Computed values

r2SCAN+rVV10 predicts that BaAl2S4 (barium aluminum sulfide) (#125) has a mean atomic volume of 25.2 Å3/atom. r2SCAN+rVV10 gives Bi2SrSe4 (#63) a mean atomic volume of 29.3 Å3/atom. r2SCAN+rVV10 predicts that C8H7F3O (#19) has a mean atomic volume of 9.8 Å3/atom. DFT (r2SCAN) gives GaTaO4 (Pnc2) a mean atomic volume of 10.6 Å3/atom. DFT (r2SCAN) predicts that VNbB (#139) has a mean atomic volume of 12.1 Å3/atom. DFT (r2SCAN) predicts that ZnCo3Fe2 (#65) has a mean atomic volume of 11.5 Å3/atom. DFT (r2SCAN) gives Na3La9O27B8 (#189) a mean atomic volume of 12.7 Å3/atom. Experiment gives it a volume of 12.73 Å³/atom (diffraction). r2SCAN+U predicts that RaPuCl6 (R-3) has a mean atomic volume of 34.2 Å3/atom. r2SCAN+U gives Hf2Ce2O7 (#227) a mean atomic volume of 14.0 Å3/atom. r2SCAN+rVV10 gives SrBiAuSe3 (P21/m) a mean atomic volume of 25.9 Å3/atom. r2SCAN+rVV10 predicts that YCeH2Br4 (#187) has a mean atomic volume of 23.3 Å3/atom. DFT (r2SCAN) gives AgTl3F6 (#12) a mean atomic volume of 17.8 Å3/atom. DFT (r2SCAN) gives Tl4UO10P2 (#137) a mean atomic volume of 17.5 Å3/atom. r2SCAN+rVV10 predicts that Pm2PrLi3Te6 (#12) has a mean atomic volume of 30.0 Å3/atom. DFT (r2SCAN) gives SrSeF6 (#166) a mean atomic volume of 13.5 Å3/atom. r2SCAN+rVV10 predicts that U3PaRb4Te8 (#166) has a mean atomic volume of 38.1 Å3/atom.